Computed values

rigid-ion Morse (force field) predicts that Zr2SiGeO8 (space group Pmmm) has a volume per atom of 11.0 Å³/atom. PBEsol predicts that InGaP₂ (space group P3m1) has a volume per atom of 22.7 Å³/atom. PBEsol gives Ta2O5 (space group Cmmm) a volume per atom of 13.8 Å³/atom. In the lab, Ta2O5 (Pmmm) shows a volume of 12.73 Å³/atom (diffraction). MACE-MPA-0+D3(BJ) (machine-learned potential) predicts that Bi₂Sb₂S₃Se₃ (space group Cm) has a volume per atom of 25.9 Å³/atom. PBEsol predicts that NbAl₁₂ (space group Im3̄) has a volume per atom of 17.0 Å³/atom. LDA+U predicts that thortveitite-type Cd₂V₂O₇ has a volume per atom of 13.6 Å³/atom. Measurements on Cd2V2O7 (P-1) find a volume of 12.79 Å³/atom (296 K, diffraction). PBE predicts that ilmenite-type MnNiO₃ (remark: not the ground state) has a volume per atom of 9.7 Å³/atom. EAM (force field) predicts that AgAl₃ (space group P2/c) has a volume per atom of 16.7 Å³/atom.